formula  symmetry  theory  result  lab value
V6O13  C2/m  PBE0  lattice parameter a 11.897 Å; lattice parameter b 3.638 Å; unit cell dimension c 10.169 Å; unit-cell angle β 100.95 degrees  a = 11.922, b = 3.68, c = 10.138 Å (on the paper's own axes)
γ-CuTi-type TiAg  -  r²SCANh  lattice parameter a 2.897 Å; unit cell dimension c 8.144 Å  a = 4.11 Å (tP4)
YAu3  Pmmn  MS2  lattice parameter a 4.973 Å; lattice parameter b 6.072 Å; unit cell dimension c 5.096 Å  -
GdAl2  Fd-3m  r²SCAN+D4  lattice parameter a 7.862 Å  a = 7.9 Å (Cu2Mg type)
Ca4Al6WO16  I-43m  PBE0  lattice parameter a 9.374 Å  a = 9.29 Å (diffraction)
monoclinic Cu2SnS3  -  OFR2  lattice parameter a 6.611 Å; lattice parameter b 11.450 Å; unit cell dimension c 6.638 Å; unit-cell angle β 109.65 degrees  a = 6.653, b = 11.537, c = 6.665 Å (single crystal, single-crystal X-ray diffraction, on the paper's own axes)
TeCl4  C2/c  HSEsol  lattice parameter a 17.808 Å; lattice parameter b 10.667 Å; unit cell dimension c 15.973 Å; unit-cell angle β 116.28 degrees  -
Fe2P-type Pt2Ge  -  optB86b-vdW  lattice parameter a 6.796 Å; unit cell dimension c 3.497 Å  a = 6.683, c = 3.527 Å (Fe2P type)